compound; symmetry; system; functional; remark; result; measured
hexagonal Y2O3; #164; -; PBE+SOC; -; directionally averaged hole effective mass (harmonic mean) 0.906 m_e; -
Sr2MgOsO6; Fm-3m; -; DFT-PBEsol; -; formation energy from the elements -2.3 eV atom⁻¹; -
CaSr2O3; #164; biaxially strained by +2.4% in the (0001) plane; HSEsol; -; calculated E_g 4.7 eV; -
TiO2-II; Pbcn; +1.6% uniaxial strain along [001], other dimensions held; DFT-PBE; without LO-TO splitting; highest optical phonon frequency at Γ 771 cm⁻¹; unstrained TiO2 (rutile, P42/mnm): highest zone-centre phonon = 826 cm⁻¹ (B2g, highest Raman-active mode)
LaCo2As2; I4/mmm; -1.5% biaxial strain in the (001) plane; DFT-PBEsol; -; "DOS at the Fermi level 0.587 states/eV per atom; near-E_F spin polarization 11.67 %; maximum site-projected spin moment 0.704 μB; E_strain 2.566 meV/atom; half-trace of the in-plane stress tensor (compression negative) -1.314 GPa"; -
SnHf2SiO8; #119; -; MACE-MPA-0 (machine-learned potential); without LO-TO splitting; highest optical phonon frequency at Γ 918 cm⁻¹; -
Pb2LaBa3; #71; -; MACE-MPA-0 (machine-learned potential); -; bulk modulus B 22 GPa; -
Pb3F5I; #36; under an applied pressure of 4.5 GPa; DFT-PBEsol; -; "a 4.168 Å; cell parameter along the b axis 7.237 Å; cell length c 21.60 Å; ρ 8.600 g/cm^3; average nearest-neighbor distance 2.501 Å; distance from lead to the closest atom in its first coordination shell 2.279 Å"; -
rutile GeO2; #136; biaxially strained by +1% in the (001) plane; DFT-PBEsol; -; low-frequency dielectric constant 15; unstrained GeO2 (P42/mnm): static permittivity = 14.5 (single crystal, in the basal plane, infrared reflectance)
CuAu-ordered In0.5Ga0.5Sb; -; -; DFT-PBE; -; "a 4.540 Å; cell length c 6.443 Å; ρ 5.353 g/cm^3; average nearest-neighbor distance 2.754 Å"; -
MoZr2TiSi8; Amm2; -; PET-OMAD-S (machine-learned potential); -; frequency of the lowest Γ-point optical mode (negative values denote imaginary frequencies) 119.2 cm⁻¹; -
TeSe; #154; biaxially strained by +1.6% in the (0001) plane; DFT (LDA); without LO-TO splitting; highest optical phonon frequency at Γ 181 cm⁻¹; -